compound & space group & case & method & average volume per atom [Å^3/atom] & experimental value \\
\hline
V5Tl & Cmmm & - & N12 & 14 & - \\
6H-zinc sulphide & - & -1% biaxial strain in the (10-10) plane & PET-OMat-S (machine-learned potential) & 20 & unstrained ZnS (16-layer polytype, P63mc): volume = 19.78 Å³/atom (diffraction) \\
ordered Cd$_{0.6}$Zn$_{0.4}$Te & I$\bar{4}$m2, No. 119 & - & PET-OMAD-S (machine-learned potential) & 32 & - \\
Mg$_{2}$CoSn & P6$_{3}$/mmc, No. 194 & +1% biaxial strain in the (0001) plane & GGA-PBEsol & 18 & - \\
elemental silver (Ag) & - & - & MS-B86bl & 17 & volume = 16.87 Å³/atom (diffraction) \\
NiAs-type PtSn & P63/mmc & +0.75% biaxial strain in the (11-20) plane & GGA-PBEsol & 20 & unstrained PtSn (P63/mmc): volume = 19.78 Å³/atom (diffraction) \\
YSc$_{2}$Al$_{2}$N$_{5}$ & C2/m, No. 12 & +0.5% biaxial strain in the (001) plane & r2SCAN meta-GGA & 11 & - \\
NpI3 & P63/m & - & MS0 & 39 & - \\
Mn$_{3}$Ge & P6$_{3}$/mmc, No. 194 & at 12 GPa & SOGGA & 11 & - \\
Zr$_{2}$IrRu$_{3}$ & R$\bar{3}$m, No. 166 & +0.75% biaxial strain in the (0001) plane & PET-OMAD-S (machine-learned potential) & 16 & - \\
C$_{5}$H$_{6}$N$_{2}$O$_{4}$ & P$\bar{1}$, No. 2 & at 3 GPa & rVV10 & 8 & C5H6N2O4 (P-1) at ambient pressure: volume = 9.88 Å³/atom (293 K, diffraction) \\
RbTlZn$_{2}$As$_{2}$ & P$\bar{3}$m1, No. 164 & - & GGA-PBEsol & 26 & - \\
Al$_{3}$B$_{5}$N$_{5}$P$_{3}$ & P3m1, No. 156 & - & SCAN+rVV10 & 11 & - \\
Ta2NbN3 & P-6 & +1.5% biaxial strain in the (0001) plane & PET-OMat-S (machine-learned potential) & 12 & - \\
SrV$_{2}$MoO$_{8}$ & C2/m, No. 12 & -2.25% biaxial strain in the (010) plane & r2SCAN meta-GGA & 15 & - \\
V2PdAuS4 & P-31m & - & r2SCAN meta-GGA & 16 & - \\
LiLuNiPb & F-43m & +1.5% biaxial strain in the (001) plane & HSE06 hybrid DFT & 18 & - \\
theta-Al2O3 & C2/m & +3.6% uniaxial strain along [100] & BEEF-vdW & 10 & unstrained Al2O3 (C2/m): volume = 9.37 Å³/atom (diffraction) \\
ordered Hg$_{0.5}$Zn$_{0.5}$Se$_{0.125}$S$_{0.125}$Te$_{0.75}$ & P1, No. 1 & - & PET-OMat-S (machine-learned potential) & 31 & - \\
SnGe4Si7 & Cm & - & PET-OMat-S (machine-learned potential) & 23 & - \\
Ti$_{6}$VCrMn$_{8}$ & I4/mmm, No. 139 & - & HSE12 & 12 & - \\
HgGeTe & P3m1, No. 156 & - & DFT-LDA & 25 & - \\
Ru$_{2}$NiSn$_{3}$ & Cmmm, No. 65 & - & HSE06 hybrid DFT & 18 & - \\
IrCu & Pm-3m & - & MS-B86bl & 13 & - \\
NbMoSe4 & P-3m1 & +1.5% uniaxial strain along [11-20] & rev-vdW-DF2 & 21 & - \\
MgCu2SiS4 & I-42m & - & HSE06 hybrid DFT & 19 & MgCu2SiS4 (Pmn21): volume = 18.83 Å³/atom (293 K, diffraction) \\
HfAuSi$_{2}$ & P4/nmm, No. 129 & - & SevenNet-l3i5 (machine-learned potential) & 17 & - \\
C$_{19}$H$_{14}$F$_{6}$N$_{2}$ & P$\bar{1}$, No. 2 & - & PET-MAD-S 1.6+D3(BJ) (machine-learned potential) & 10 & volume = 10.38 Å³/atom (90 K, diffraction) \\
RuPd$_{3}$Ir$_{2}$Si$_{3}$ & Amm2, No. 38 & - & GGA-PBEsol & 14 & - \\
C$_{2}$H$_{8}$MgN$_{2}$O$_{4}$S$_{2}$ & P2$_{1}$/c, No. 14 & at 8 GPa & SevenNet-l3i5+D3(BJ) (machine-learned potential) & 9 & C2H8MgN2O4S2 (P21/c) at ambient pressure: volume = 12.83 Å³/atom (diffraction) \\
Pt$_{4}$CoAl$_{5}$ & P4/mmm, No. 123 & - & GGA-PBEsol & 14 & - \\
PbHg$_{4}$S$_{5}$ & I4/mmm, No. 139 & - & r2SCAN meta-GGA & 22 & - \\